{"compound": "Sr4MgSiTe2Se", "space_group": "P63/mmc", "method": "r2SCANh", "theoretical least direct gap [eV]": 1.97, "density [g/cm³]": 4.18, "energy above competing phases [meV/atom]": 42}
{"compound": "orthorhombic SnSO4 (stannous sulfate)", "space_group": "No. 62", "measured": "density 4.15 g/cm³ (experimental, not X-ray)", "method": "HSE06", "theoretical least direct gap [eV]": 5.60, "theoretical band gap with spin-orbit coupling [eV]": 5.56, "density [g/cm³]": 3.63, "energy above competing phases [meV/atom]": 10}
{"compound": "monoclinic HgHfO3", "space_group": "No. 11", "method": "HSE06", "theoretical least direct gap [eV]": 3.87, "density [g/cm³]": 9.09, "energy above competing phases [meV/atom]": 124}
{"compound": "Mg2MnN2", "space_group": "P-3m1", "method": "HSE06", "theoretical least direct gap [eV]": 1.71}
{"compound": "orthorhombic SrCuScS3", "space_group": "No. 63", "measured": "band gap 2.24 eV (powder, diffuse reflectance)", "method": "HSE06", "theoretical least direct gap [eV]": 2.16, "theoretical band gap with spin-orbit coupling [eV]": 1.92, "density [g/cm³]": 4.03, "energy above competing phases [meV/atom]": -38}
{"compound": "orthorhombic Cr2VBO6", "space_group": "No. 62", "method": "HSE06", "theoretical least direct gap [eV]": 2.92}
{"compound": "SrLaZnNbO6", "space_group": "P21", "method": "HSE06", "theoretical least direct gap [eV]": 5.17, "density [g/cm³]": 6.24, "energy above competing phases [meV/atom]": 8}
{"compound": "hexagonal GaAsO3", "space_group": "No. 182", "method": "r2SCAN", "theoretical least direct gap [eV]": 4.31}
{"compound": "tetragonal CaBeO2", "space_group": "No. 122", "method": "r2SCANh", "theoretical least direct gap [eV]": 6.49, "density [g/cm³]": 3.35, "energy above competing phases [meV/atom]": 190}
{"compound": "tetragonal HfGeO4 (hafnium germanate)", "space_group": "No. 88", "method": "HSE06", "theoretical least direct gap [eV]": 6.36}
{"compound": "Na2ZnSi2P4", "space_group": "P-4m2", "method": "HSE06", "theoretical least direct gap [eV]": 1.02}
{"compound": "triclinic Hf5Zr15O37S", "space_group": "No. 1", "method": "r2SCANh", "theoretical least direct gap [eV]": 2.13, "density [g/cm³]": 6.71, "energy above competing phases [meV/atom]": 94}